Computed values

| crystal | symmetry | system | measured | functional | remark | theoretical electronic band gap [eV] |
|---|---|---|---|---|---|---|
| potassium antimonide (K$_{3}$Sb) | P6$_{3}$/mmc | - | band gap = 1.1 eV (hexagonal, n-type photocathode) | PBE | - | 0.4 |
| NiAs-type barium monoxide | P6$_{3}$/mmc | (0001) plane strained biaxially by -1% | unstrained BaO (Fm-3m): band gap = 4.2 eV (single crystal) | LDA | - | 2.4 |
| MoAl4 | Immm | at 2 GPa | - | PBEsol | - | 0.0 |
| MgNaAs | P4/nmm | (001) plane strained biaxially by +1.2% | - | PBE0@PBE | - | 2.2 |
| Sc$_{3}$YLa$_{2}$O$_{9}$ | P3m1 | - | - | LDA | - | 3.0 |
| SnGeSi | Imm2 | uniaxial [100] strain of +2% | - | LAK | doubtful: the gap is so narrow that the bands may be crossed or inverted | 0.1 |
| α-lead monoxide | P4/nmm | - | band gap = 1.9 eV (tetragonal, indirect) | PBE0 | - | 3.1 |
| carbon (C) | Fd$\bar{3}$m | - | band gap = 5.45 eV (diamond) | HSE03 | - | 5.0 |
| Ga2AlSb3 | Imm2 | - | - | HSE06@PBE | - | 0.8 |
| BiSbS3 | Cm | on the lattice of BiSbSe3 | - | r2SCAN+D3(BJ) | - | 0.9 |
| Mg$_{3}$SeTe$_{2}$ | Imm2 | +3% strain along [100], no Poisson relaxation | - | LDA | - | 1.9 |
| Al$_{4}$PbCaTe$_{8}$ | P422 | - | - | PBE | - | 1.4 |
| Ruddlesden-Popper strontium orthostannate | I4/mmm | (001) plane strained biaxially by +1.5% | unstrained Sr2SnO4 (Cmce): optical gap = 4.6 eV (roughly, at an unstated temperature, by optical absorption) | LDA (VWN) | - | 2.3 |
| TiHfLaKO$_{6}$ | Pmm2 | (100) plane strained biaxially by +2.4% | - | r2SCANh | - | 3.7 |
| GeBiSbS$_{4}$ | R3m | - | - | r2SCAN+rVV10 | - | 0.3 |
| CdZn3Te4 | P3m1 | - | - | HSE06@PBE | - | 1.5 |
| melilite-type La$_{2}$Si$_{3}$N$_{4}$O$_{3}$ | - | - | - | r2SCAN | - | 3.3 |
| BiSbO$_{2}$Te$_{2}$ | Cmmm | pressurized to 6 GPa | - | PBE+D4 | - | 0.0 |
| ZIS (ZnIn$_{2}$S$_{4}$) | - | 2D sheet, -3% uniaxial strain along the shortest lattice vector | - | LDA | - | 0.0 |
| SnZrBa$_{2}$O$_{6}$ | P4/mmm | - | BaZr0.5Sn0.5O3 (alloy, Pm-3m): band gap = 4.2 eV (UV-vis diffuse reflectance at room temperature) | PBEsol | - | 3.4 |
| MoCrO$_{6}$ | P2$_{1}$/m | - | - | HSEsol | - | 2.7 |
| 2H-silicon carbide | P6$_{3}$mc | uniaxial [1$\bar{1}$00] strain of +1.2% | unstrained SiC (2H, P63mc): band gap = 3.2 eV | HSE06@PBE | - | 3.2 |
| antimony sulfide (Sb$_{2}$S$_{3}$) | - | 2D sheet | - | HSE06 | - | 1.1 |
| AlAuRb$_{2}$F$_{6}$ | Fm$\bar{3}$m | - | - | HSE06 | - | 3.3 |
| MgCuO₂ | Amm2, orthorhombic | - | - | PBEsol+U | - | 0.0 |
| Zr$_{3}$HfO$_{8}$ | P$\bar{4}$m2 | uniaxial [110] strain of +2.4% | - | WC | - | 3.9 |
| wurtzite MgO | P63mc | at 3 GPa | MgO (magnesia, Fm-3m) at ambient pressure: band gap = 7.8 eV | HSE06@PBE | - | 5.1 |
| manganese trichloride (MnCl$_{3}$) | - | 2D sheet | - | PBE | - | 0.0 |
| Pb2HfRuO6 | P4mm | at 10 GPa | - | PBE | - | 0.0 |
| 1T-HfS2 | P-3m1 | - | band gap = 1.9 eV | HSE03 | - | 1.4 |
| VPt$_{4}$Si$_{3}$ | Pm | - | - | PBEsol | - | 0.0 |
| palladium bromide (PdBr$_{2}$) | R$\bar{3}$m | - | - | LDA | - | 0.0 |